NaIO2F2 (Cmcm); DD-r2SCANH with spin-orbit coupling; computed bandgap: 8.2 eV
β-dipotassium carbonate (C2/c); hybrid DFT (HSE06); computed bandgap: 5.8 eV
CsNaZrF6 (F-43m); DD-r2SCANH with spin-orbit coupling; computed bandgap: 13.1 eV
Zn2(TeO3)Br2 (Pccn); r2SCAN+rVV10; computed bandgap: 3.8 eV
LiGaGeO4 (Imma); hybrid DFT (HSE06); computed bandgap: 5.4 eV
RaPdO2 (Cmcm); hybrid DFT (HSE06); computed bandgap: 3.4 eV
HfNb3GaC3 (R3m); DFT (r2SCAN); computed bandgap: 0.0 eV
double perovskite Ca2ScNbO6; G0W0 with spin-orbit coupling; computed bandgap: 5.4 eV
Li2MgSiS4 (Pc); DFT (r2SCAN); computed bandgap: 4.0 eV
lithium triniobate (P31m); hybrid DFT (HSE06); computed bandgap: 4.2 eV; vs experimental value: LiNb3O8 (P21/c): band gap = 3.76 eV (powder, diffuse reflectance)
gallium selenide (P-3m1); hybrid DFT (HSE06); computed bandgap: 1.6 eV; vs experimental value: GaSe (ε, P-6m2): band gap = 1.97 eV (single crystal, 300 K, indirect, extrapolated to zero pressure from high-pressure data, optical absorption)
CsBeP (C2/m); DFT (r2SCAN); computed bandgap: 2.1 eV
KBBr4 (Pnna); hybrid DFT (HSE06); computed bandgap: 5.3 eV
Ca2InS2Br3 (C2/m); DFT (r2SCAN); computed bandgap: 2.4 eV
Cu3VTe3S (R3m); hybrid DFT (HSE06); computed bandgap: 1.1 eV
Ta2Ni3Se8 (Pbam); hybrid DFT (HSE06); computed bandgap: 0.8 eV